Task: estimate the PBE result for the (010) surface of TiCuAl₄ (space group Amm2) (3.9 Å film).
Answer: surface energy 1.46 J/m²

Q: What does PBEsol give for a neutral S vacancy (next to 1 Nb and 2 W) in a sheet of NbWS4 (36-atom cell)?
A: The work function is 5.70 eV.

Task: estimate the EAM (force field) result for C11b TaNi₂ (remark: doubtful: it relaxed to a cell whose proportions differ from the given one's by over 8%).
Answer: volume 12.7 Å³ per atom
As measured, it has a volume of 13.23 Å³/atom (diffraction).

Q: What does PBE give for the (100) surface of Mn₂HgS₃ (space group Imm2) (8.1 Å film)?
A: The ionization energy is 4.61 eV.

Task: estimate the rVV10 result for WZrSeTe₃ (space group P3m1).
Answer: density of states within about 0.4 eV of the Fermi level 0.442 states/eV per atom

Task: estimate the PET-MAD-S 1.6+D3(BJ) (machine-learned potential) result for Ga₂AlBP₄ (space group Cm).
Answer: volume 17.7 Å³ per atom

Q: What does PBE give for the (110) surface of Nb₄V₂C₃ (space group C2/m) (9.0 Å film)?
A: The work function is 3.18 eV.

Q: What does LDA give for an atomically thin sheet of BiSbTe₃ (space group P2/m) (2 layers)?
A: The electron affinity is 4.67 eV.

Task: estimate the PBEsol result for a (001)-oriented film of Fe (about 8 Å thick, with Co for the outermost Fe) (remark: doubtful: the cells may be in different spin or electronic states, so their differences needn't come from the stated change).
Answer: mean distance to the nearest neighbour 2.406 Å, height between the outermost atoms 7.642 Å and distance from a replaced site to the nearest atom of the rest of the film 2.523 Å

Task: estimate the PBEsol result for the (100) surface of HgGeSe₂ (space group Pmn2₁) (3.9 Å film).
Answer: surface energy 0.22 J/m²

Q: What does MACE-MPA-0 (machine-learned potential) give for the (110) surface of WGeSi (space group I4mm) (13.9 Å film)?
A: The surface energy is 1.49 J/m².

Q: What does PBEsol give for a nitrogen substitutional on carbon (N_C) (4-fold site) in InAl₃C₃ (space group P6̄m2) (8.33% N)?
A: The density of states within about 0.4 eV of the Fermi level is 0.226 states/eV per atom.

Q: What does vdW-DF2 give for an atomically thin sheet of SnSb₂Te₄ (space group R3̄m) (2 layers)?
A: The theoretical band gap is 0.44 eV.

Task: estimate the PBEsol result for Y₂Sc₄AlGaN₈ (space group Cmmm).
Answer: electron effective mass 0.26 electron masses

Q: What does PBE give for the (101) surface of L10 NiFe (space group P4/mmm) (10.3 Å film)?
A: The mean distance to the nearest neighbour is 2.483 Å, the distance between the film's outermost nuclei is 8.173 Å and the shortest distance between two atoms is 2.473 Å.

Q: What does PBE+D3(BJ) give for CdZn3O4 (space group P3m1)?
A: The theoretical widest gap near the Fermi level is 0.207 eV and the theoretical gap between filled and empty levels is 0.207 eV.
When CdZn3O4 (alloy, P63mc) is measured, the band gap is 2.46 eV (film, near-band-edge luminescence).

Q: What does PBEsol give for a neutral missing titanium atom (v_Ti) in ZrTi₃N₄ (space group Pm3̄m) (32-atom cell, from the pure elements)?
A: The formation energy is 3.58 eV.

Task: estimate the PW91 result for an atomically thin sheet of HfSnS₂Te₂ (remark: doubtful).
Answer: work function 5.60 eV

Task: estimate the PBEsol result for Ru₂GeSi (space group P4/mmm).
Answer: formation energy -0.50 eV per atom

Task: estimate the PBE result for the (112̄0) surface of alpha-LiAlO₂ (8.5 Å film).
Answer: surface energy 1.94 J/m²

Task: estimate the PBEsol result for an antimony substitutional on tantalum (Sb_Ta) in TaWS₄ (space group P6̄m2) (1 in 4) (remark: doubtful).
Answer: density of states within about 0.4 eV of the Fermi level 0.217 states/eV per atom

Q: What does r²SCAN+D3(BJ) give for an atomically thin sheet of Cd₂PCl (space group P3m1) (2 layers) (remark: doubtful)?
A: The work function is 4.52 eV.

Task: estimate the r2SCAN result for Sc substituting for Hf in HfZrO4 (space group I-4m2) (1 in 5) (remark: doubtful: it includes the strain energy of another functional's geometry).
Answer: substitution energy 3.33 eV

Q: What does r2SCAN give for a tin substitutional on silicon (Sn_Si) (site 3 of 5) in Si₅C (space group P6̄m2) (1 in 30)?
A: The density of states within about 0.4 eV of the Fermi level is 0.131 states/eV per atom.

Q: What does MACE-MPA-0 (machine-learned potential) give for Ti₂NbN₃ (space group P3̄m1)?
A: The bulk modulus is 271 GPa.

Q: What does revPBE+D3(BJ) give for a sheet of Si2CO2 (space group I-4m2) (2 layers)?
A: The electron affinity is 4.32 eV.

Q: What does PBEsol give for a neutral Ge-on-Si antisite in SnGe3Si2N8 (space group C2) (28-atom cell, from the pure elements)?
A: The formation energy is 2.46 eV.

Q: What does MACE-MPA-0 (machine-learned potential) give for the (0001) surface of A-type Lu₂O₃ (space group P3̄m1) (17.3 Å film)?
A: The surface energy is 0.70 J/m².

Task: estimate the PBE result for VNiSi (space group F4̄3m).
Answer: magnetic moment 0.30 μB per atom

Task: estimate the rev-vdW-DF2 result for an atomically thin sheet of CdCl2-type NiCl₂ (1 layer).
Answer: electron affinity 5.68 eV

Q: What does LDA give for InScO₃ (space group R3c) (remark: doubtful: it includes the strain energy of another functional's geometry)?
A: The formation energy is -2.90 eV per atom.

Q: What does PW91 give for orthorhombic PdSi?
A: The density of states within about 0.2 eV of the Fermi level is 0.239 states/eV per atom.